crystal	symmetry	system	method	remark	result	measured
monoclinic Au2Mn	C2/m	-	SevenNet-0 (machine-learned potential)	-	volume 17.1 Å³/atom	-
orthorhombic Ca2Au4ZnGaIn2	C222	lattice fixed to that of Ba2Au4ZnGaIn2	DFT-PBEsol	-	density of states within about 0.2 eV of the Fermi level 0.505 states/eV per atom	-
CaB2SiO6	R-3	-1% biaxial strain in the (11-20) plane	DFT-PBEsol	-	static dielectric constant 8.8	-
rhombohedral Hf2V3Pt	R-3m	uniaxial [0001] strain of +0.75%	DFT-PBEsol	-	density of states within about 0.2 eV of the Fermi level 0.797 states/eV per atom; energy relative to the unstrained cell 0.580 meV/atom; uniaxial stress, positive in tension 1.752 GPa	-
tetragonal Mg2HfZn3	P4/mmm	-	DFT (LDA)	-	density of states within about 0.2 eV of the Fermi level 0.341 states/eV per atom	-
orthorhombic W3Ir5	Amm2	-	MACE-MPA-0 (machine-learned potential)	-	shear modulus (Hill average) 192.5 GPa; Young's modulus (Hill average) 496.3 GPa; Poisson's ratio (Hill average) 0.289; longitudinal speed of sound in a polycrystal 5.535 km/s; transverse speed of sound in a polycrystal 3.015 km/s; elastic Debye temperature 407.6 K	-
tetragonal La2FeAlO6	I4/m	biaxially strained by -1.5% in the (001) plane	r2SCAN+rVV10	not the ground state	largest spin moment on one atom 4.019 μB; energy relative to the unstrained cell 5.669 meV/atom; mean in-plane stress, positive in tension -5.452 GPa	-
rhombohedral ordered InAs0.25Sb0.75	R3m	lattice fixed to that of In4PSb3	DFT-HSE06	-	calculated band gap 0.00 eV	-
rhombohedral SnB2TiO6	R-3	biaxially strained by -0.8% in the (11-20) plane	DFT-r2SCAN	-	lowest optical phonon at the zone centre (negative if imaginary) -66.57 cm⁻¹; mean electronic relative permittivity 5.402; long-wavelength refractive index (mean over directions) 2.324	-
monoclinic BaSrZnTeO6	Cm	-	DFT-PBEsol	-	static dielectric constant 25.2	-
LuAuSi	P63/mmc	-	DFT-HSE06	-	calculated band gap 0.00 eV	-
monoclinic Ti2TaMoNb2C6	C2	biaxially strained by -0.5% in the (001) plane	r2SCAN+rVV10+SOC	-	volume 10.6 Å³/atom	-
hexagonal trinickel silicide	P63/mmc	-	DFT-r2SCAN	-	volume 10.4 Å³/atom	-
TaGeSb	P4/nmm	-	DFT-PBEsol	-	resistivity times mean free path, ρλ (in the basal plane) 27.85 10⁻¹⁶ Ω m²; Poisson's ratio (Hill average) 0.238; longitudinal speed of sound in a polycrystal 4.833 km/s; transverse speed of sound in a polycrystal 2.832 km/s; elastic Debye temperature 352.3 K	-
trigonal AlBNP	P3m1	biaxially strained by -0.75% in the (0001) plane	PBEsol on HSE06 bands+SOC	-	electron mobility at 300 K (mean over directions) 390.1 cm²/(V s); electron mobility at 300 K (in the strained plane, on average) 324.4 cm²/(V s); electron mobility at 300 K (normal to the strained plane) 521.7 cm²/(V s); hole mobility at 300 K (mean over directions) 204.5 cm²/(V s); hole mobility at 300 K (in the strained plane, on average) 282.5 cm²/(V s); hole mobility at 300 K (normal to the strained plane) 48.48 cm²/(V s)	-
monoclinic BaAg2SnS2Se2	C2	biaxially strained by -1% in the (001) plane	TM	-	calculated smallest direct gap 0.615 eV	-
monoclinic strontium gallium tantalate	C2/m	-	DFT-PBEsol	without LO-TO splitting	highest zone-center phonon 835 cm-1	-
rhombohedral ordered In0.25Ga0.75As0.5Sb0.5	R3m	-	PET-MAD-S 1.6 (machine-learned potential)	-	elastic constant C44 27.73 GPa; Poisson's ratio (Hill average) 0.258; Vickers hardness (empirical estimate) 4.689 GPa; longitudinal speed of sound in a polycrystal 4.173 km/s; transverse speed of sound in a polycrystal 2.384 km/s; elastic Debye temperature 262.1 K	-
tetragonal Rb4TlF5	I4	-	WC	-	formation energy -2.44 eV/atom	-
Mn2C	Pnnm	-	MACE-MPA-0 (machine-learned potential)	-	volume 9.4 Å³/atom	-
tetragonal MoCu2Al	P4mm	-	DFT-r2SCAN	-	resistivity at 300 K 15.3 μΩ cm	-
trigonal Ti2Si3C5	P3m1	-	DFT-PBEsol	-	lowest optical phonon at the zone centre (negative if imaginary) 73.74 cm⁻¹	-
tetragonal HfPdNi2Ge2	P4mm	biaxially strained by +3% in the (001) plane	DFT-r2SCAN	-	strain normal to the (001) plane -3.518 %	-
YBiSbInO6	R3	at 2 GPa	DFT-r2SCAN	-	static dielectric constant 13.7	-
rhombohedral MgTiN2	R-3m	-	DFT-PBEsol	-	volume 9.7 Å³/atom	-
tetragonal NbNi2Ga	P4/mmm	-	SevenNet-0 (machine-learned potential)	without LO-TO splitting	highest zone-center phonon 204 cm-1	-
rhombohedral La2Sc2InN5	R3m	-	rev-vdW-DF2	-	hole mass (harmonic mean over directions) 0.728 m_e	-
CaPtAs2O8	C2/m	-	DFT-r2SCAN	doubtful: two programs disagree under PBEsol	mean distance to the nearest neighbour 1.769 Å	-
tetragonal K3InBr4	I4/mmm	biaxially strained by +1.2% in the (001) plane	DFT-PBEsol	-	volume 35.6 Å³/atom	-
monoclinic W3MoS7O	Pm	-	rVV10	-	formation energy -1.02 eV/atom	-
rhombohedral ordered Cd0.5Zn1.5SnO4	R-3m	-	DFT-r2SCAN	-	formation energy -1.55 eV/atom	-
monoclinic silica	P21/c	biaxially strained by -0.8% in the (001) plane	DFT-r2SCAN	-	volume 14.3 Å³/atom	unstrained SiO2 (P3221): volume = 12.56 Å³/atom (diffraction)